When HfZrS3Te in P3m1 is calculated with rVV10, the volume is 25 Å³/atom.
When YMgNS in P4/mmm is calculated with r²SCAN, the computed band gap is 1.2 eV.
Experimentally, unstrained ZnO (P63mc) has a band gap of 3.3 eV (298 K). When wurtzite zinc(II) oxide (sheared by +1.8% between the [1-100] and [11-20] axes) is calculated with DFT-LDA, the computed smallest direct gap is 0.701 eV.
When ordered PbS0.6Te0.4 in C2/m is calculated with GGA-PBEsol, the volume is 29 Å³/atom.
We ran RS-DDH on ZnTeO4 in P2/c (external pressure of 12 GPa) and found that its computed smallest direct gap is 4.085 eV.
When TlMgO6I in P312 is calculated with GGA-PBEsol (remark: doubtful), the hole mass (harmonic mean over directions) is 3.586 m_e.
We ran r²SCAN on Pd2MgSb in Fm-3m and found that its formation energy is -0.6 eV/atom.
We ran HISS on NbSi4C2Ge3 in Imm2 and found that its volume is 16 Å³/atom.
When K4HClBr2 in P2/m is calculated with r²SCAN, the volume is 32 Å³/atom.
When Si7C in P-4m2 (-2.4% equibiaxial strain in (110), other strain components zero) is calculated with Tersoff (force field), the energy relative to the unstrained cell is 17.43 meV/atom and the mean in-plane stress, positive in tension is -7.138 GPa.
In the lab, unstrained Ba2RuInO6 (P-3m1) shows a volume of 14.34 Å³/atom (diffraction). We ran HSE on Ba2RuInO6 in Fm-3m (+1.5% biaxial strain in the (111) plane) (remark: not the ground state) and found that its volume is 14 Å³/atom.
When MgLa2GeO6 in R-3 is calculated with r²SCAN, the lowest optical phonon at the zone centre (negative if imaginary) is 42.47 cm⁻¹, the mean electronic relative permittivity is 4.383 and the long-wavelength refractive index (mean over directions) is 2.094.
Measurements on unstrained ScBa2SbO6 (Fm-3m) find a band gap of 4.2 eV (powder, diffuse reflectance). When double perovskite ScBa2SbO6 (using the Ba2GaSbO6 cell parameters) is calculated with HISS+SOC, the computed band gap is 7.4 eV.
When LiTaF6 (lithium hexafluorotantalate) in Fm-3m is calculated with HSE, the computed smallest direct gap is 8.550 eV.
When TiSiC2 in R3m is calculated with GGA-PBEsol, the bulk modulus is 190 GPa.
We ran DSH on AsSeCl in P3m1 and found that its computed band gap is 1.9 eV.
When RhNiCu in P3m1 is calculated with HSE, the density of states within about 0.2 eV of the Fermi level is 0.380 states/eV per atom, the spin polarisation near the Fermi level is -25.14 % and the largest spin moment on one atom is 1.216 μB.
When MoHf3Si2 in Cmmm is calculated with r²SCAN, the density of states within about 0.2 eV of the Fermi level is 0.642 states/eV per atom.
When PtRhTa in P6_3/mmc is calculated with WC, the density of states within about 0.2 eV of the Fermi level is 0.640 states/eV per atom.
When InAlS2 in Cc is calculated with GGA-PBEsol (remark: without LO-TO splitting), the highest zone-center phonon is 473 cm-1.
When AuSr2As in R-3m is calculated with M06-SX, the electron effective mass is 0.23 m_e.
We ran r²SCAN on AuAg3Nb in Cm and found that its density is 11.78 g/cm³, its mean distance to the nearest neighbour is 2.819 Å, its lattice constant a is 8.935 Å, its lattice constant b is 4.194 Å, its lattice constant c is 6.367 Å and its β of the conventional cell is 133.5 °.
We ran rSCAN on LiTaN2 in R-3m and found that its volume is 10 Å³/atom.
We ran PET-OMat-S (machine-learned potential) on MgCaSrTe3 in C2/c (remark: without LO-TO splitting) and found that its highest zone-center phonon is 212 cm-1.